{"compound": "Lu4Ti3O12", "space_group": "R-3", "system": "-3% biaxial strain in the (0001) plane, other dimensions held", "method": "DFT (r2SCAN)", "remark": "doubtful", "electron band mass [m0]": 1.62}
{"compound": "nitratine (NaNO₃)", "space_group": "R3̄c", "system": "(0001) plane strained biaxially by -2.4%", "method": "DFT (PBEsol)", "lowest optical-branch frequency at the BZ center (negative for an imaginary mode) [cm-1]": 55.52, "⟨ε∞⟩": 2.293, "directionally averaged long-wavelength refractive index": 1.514, "extraordinary minus ordinary refractive index": -0.231, "experiment": "unstrained NaNO3 (nitratine, R-3c): refractive index 1.5 (at 589 nm, mean refractive index); unstrained NaNO3 (nitratite, R-3c): size of the birefringence 0.251 (at 589 nm, uniaxial negative)"}
{"compound": "rhombohedral PbCdS₂", "space_group": "R3̄m", "method": "HSE06@PBE", "calculated minimum direct band gap [eV]": 1.682}
{"compound": "YPb2TaO6", "space_group": "Amm2", "system": "+3% uniaxial strain along [010]", "method": "DFT (PBE)", "electron band mass [m0]": 0.47}
{"compound": "rhombohedral ZrSn₃S₈", "space_group": "R3̄m", "method": "PW91", "remark": "doubtful: it includes the strain energy of another functional's geometry", "formation energy from the elements [eV per atom]": -0.63}
{"compound": "triclinic Cd₃FeC₄O₁₂", "space_group": "P1̄", "method": "DFT (r2SCAN)", "maximum spin magnetic moment on a single atom [μ_B]": 3.670}
{"compound": "trigonal Mg₃SiGe₂N₆", "space_group": "P31m", "system": "P31m ordered phase, 67% dissimilar pairs", "method": "DFT (PBEsol)", "unit-cell parameter a [Å]": 5.486, "c lattice constant [Å]": 5.332, "density [g cm⁻³]": 3.946, "mean NN distance [Å]": 1.821}
{"compound": "HfZrTi2S8", "space_group": "Amm2", "method": "DFT (PBE)", "formation energy from the elements [eV per atom]": -1.13}
{"compound": "NiAs-type PtSb", "method": "DFT (PBEsol)", "near-Fermi-level density of states (DOS, window half-width ≈ 0.2 eV) [states/eV per atom]": 0.469, "mean Fermi speed [10⁵ m/s]": 7.819}
{"compound": "orthorhombic NbMoGe₂Si₂", "space_group": "F222", "method": "PET-OMat-S (machine-learned potential)", "bulk modulus K [GPa]": 169}
{"compound": "hexagonal close-packed Ag", "method": "DFT (r2SCAN)", "lowest optical-branch frequency at the BZ center (negative for an imaginary mode) [cm-1]": 68.99}
{"compound": "monoclinic MnCu₂F₆", "space_group": "P2₁/c", "method": "PBE+U", "formation energy from the elements [eV per atom]": -2.20}
{"compound": "Zr2WMoN4", "space_group": "Cm", "system": "+1% biaxial strain in the (001) plane", "method": "DFT (r2SCAN)", "near-Fermi-level density of states (DOS, window half-width ≈ 0.2 eV) [states/eV per atom]": 0.282, "strain energy [meV per atom]": 4.114, "mean in-plane stress σ∥ (positive = tensile) [GPa]": 6.127}
{"compound": "1T-PtS₂", "method": "DFT-LDA", "remark": "doubtful: it relaxed to a cell whose proportions differ from the given one's by over 8%", "formation energy from the elements [eV per atom]": -0.55, "experiment": "formation enthalpy -108.8 kJ/mol, or -0.3759 eV/atom"}
{"compound": "tetragonal Cd₂MgN₂", "space_group": "I4/mmm", "method": "MACE-MPA-0 (machine-learned potential)", "bulk modulus K [GPa]": 96}
{"compound": "orthorhombic Hf₂Sn₃O₁₀", "space_group": "Cmmm", "method": "DFT (PBE)", "calculated bandgap [eV]": 2.20}
{"compound": "tetragonal CdSn₂ZnO₄", "space_group": "P4mm", "system": "lattice parameters set to MgSn₂ZnO₄ values", "method": "DFT (r2SCAN)", "calculated minimum direct band gap [eV]": 1.202}
{"compound": "hexagonal ZrCu", "space_group": "P6̄m2", "method": "DFT (PBEsol)", "formation energy from the elements [eV per atom]": 0.16}
{"compound": "Sr2HfZrO6", "space_group": "I4/m", "method": "optB88-vdW", "remark": "doubtful: it includes the strain energy of another functional's geometry", "formation energy from the elements [eV per atom]": -3.85}
{"compound": "Ti3MoSi4", "space_group": "Pm", "system": "+1% uniaxial strain along [010]", "method": "DFT (PBE)", "near-Fermi-level density of states (DOS, window half-width ≈ 0.2 eV) [states/eV per atom]": 0.628, "strain energy [meV per atom]": 0.792, "applied uniaxial stress (σ > 0 for tension) [GPa]": 1.638}
{"compound": "cubic MgO", "space_group": "Fm3̄m", "method": "DFT-LDA", "calculated minimum direct band gap [eV]": 5.018, "experiment": "band gap 7.8 eV (magnesia)"}
{"compound": "Mn2AlSb", "space_group": "P21", "system": "-1.6% biaxial strain in the (100) plane", "method": "DFT (PBE)", "unit-cell parameter a [Å]": 5.004, "b [Å]": 4.912, "c lattice constant [Å]": 4.864, "density [g cm⁻³]": 7.183, "mean NN distance [Å]": 2.523, "minimum first-shell distance around Mn [Å]": 2.506}
{"compound": "tetragonal In₂PAs", "space_group": "P4̄m2", "system": "under 1 GPa pressure", "method": "DFT (PBE)", "lowest optical-branch frequency at the BZ center (negative for an imaginary mode) [cm-1]": 66.45}
{"compound": "ZnPbZr2S6", "space_group": "Pmm2", "method": "DFT (PBEsol)", "formation energy from the elements [eV per atom]": -1.01}
{"compound": "orthorhombic ZrVSiGe", "space_group": "Pmm2", "system": "lattice parameters set to ZrTiSiGe values", "method": "DFT-LDA", "near-Fermi-level density of states (DOS, window half-width ≈ 0.2 eV) [states/eV per atom]": 0.623}
{"compound": "t-ZrO₂", "system": "(001) plane strained biaxially by +1.2%", "method": "DFT (PBE)", "lowest optical-branch frequency at the BZ center (negative for an imaginary mode) [cm-1]": 30.80, "⟨ε∞⟩": 5.512, "directionally averaged long-wavelength refractive index": 2.348, "extraordinary minus ordinary refractive index": -0.188, "experiment": "ZrO2 (tetragonal, P42/nmc): refractive index 2.05 (film, visible region, approximate); unstrained ZrO2 (baddeleyite, P21/c): size of the birefringence 0.07 (greatest minus least index); unstrained ZrO2 (tetragonal, P42/nmc): electronic permittivity 4.9 (average over directions)"}
{"compound": "rhombohedral Cd₄ZnSe₄Te", "space_group": "R3m", "method": "DFT (PBE)", "average volume per atom [Å3/atom]": 29.8}
{"compound": "Ga4TeSe2S", "space_group": "P3m1", "method": "PBE+D3(BJ)", "remark": "doubtful", "density [g cm⁻³]": 4.923}
{"compound": "cubic perovskite LaMnO₃", "system": "under 6 GPa pressure", "method": "CHGNet 0.3.0 (machine-learned potential)", "average volume per atom [Å3/atom]": 11.9, "experiment": "LaMnO3 (Pnma) at ambient pressure: volume 12.24 Å³/atom (diffraction)"}
{"compound": "orthorhombic VNbTa₂Si₂", "space_group": "Amm2", "system": "under 6 GPa pressure", "method": "DFT (r2SCAN)", "unit-cell parameter a [Å]": 4.396, "b [Å]": 3.394, "c lattice constant [Å]": 12.15, "density [g cm⁻³]": 10.29, "mean NN distance [Å]": 2.534, "mean bond length between the V site and its 10 nearest neighbours [Å]": 2.746}
{"compound": "MnP-type FeP", "space_group": "Pnma", "system": "+3% biaxial strain in the (010) plane", "method": "DFT (r2SCAN)", "magnetic moment [μB per atom]": 0.00}
{"compound": "V₂MoS₆", "system": "freestanding sheet, lattice parameters set to W₂MoS₆ values", "method": "DFT (PBEsol)", "mean NN distance [Å]": 2.331, "vertical height h between the lowest and highest atoms [Å]": 3.101, "mean bond length between the V site and its 6 nearest neighbours [Å]": 2.332}